Calculated properties

| Compound | Space group | System | Method | Remark | Result | experiment |
|---|---|---|---|---|---|---|
| FeCoF4 | No. 65 | uniaxial [010] strain of -0.8% | SCAN | - | largest local magnetic moment (spin contribution) 3.694 μ_B | - |
| EuSc2O4 | No. 62 | - | PBE+U | - | largest local magnetic moment (spin contribution) 6.720 μ_B | - |
| O3-NaCrO2 | - | uniaxial [1-100] strain of -2% | PBE | not the ground state | largest local magnetic moment (spin contribution) 2.700 μ_B | - |
| SrMnCO2 | No. 47 | - | HSEsol | - | largest local magnetic moment (spin contribution) 2.913 μ_B | - |
| Li2MnF6 | Cmmm | - | PBE+U | - | largest local magnetic moment (spin contribution) 2.897 μ_B | - |
| CoZn2Ta2O8 | No. 15 | - | PBE+U | - | largest local magnetic moment (spin contribution) 2.740 μ_B | - |
| Fe3PtNi | No. 99 | uniaxial [001] strain of +2.4% | PBEsol | - | largest local magnetic moment (spin contribution) 2.755 μ_B; tension-positive uniaxial stress 3.038 GPa | - |
| Mn2CO4 | No. 70 | - | PBE+U | - | largest local magnetic moment (spin contribution) 4.600 μ_B | - |
| beta-CrPO4 | No. 63 | - | r²SCAN | - | largest local magnetic moment (spin contribution) 2.870 μ_B | ordered moment 2.55 μB (for Cr, give or take 0.1, at 5 K, by neutron diffraction, on a powder) |
| GeCrTe3 | No. 148 | - | LDA | - | largest local magnetic moment (spin contribution) 3.430 μ_B | ordered moment 3 μB (layered van der Waals crystal, ferromagnetic, single crystal, for Cr, 10 K, magnetization) |
| layered Li2MnO3 | - | +3% equibiaxial strain in (001), other strain components zero | LDA | - | largest local magnetic moment (spin contribution) 2.548 μ_B; strain energy 14.16 meV/atom; avg. in-plane stress (+ = tension) 9.848 GPa | unstrained Li2MnO3 (monoclinic layered honeycomb, C2/m): ordered moment 2.29 μB (single crystal, for Mn, 10 K, single-crystal neutron diffraction) |
| EuSrAl2O5 | No. 123 | - | PBE+U | - | largest local magnetic moment (spin contribution) 6.660 μ_B | - |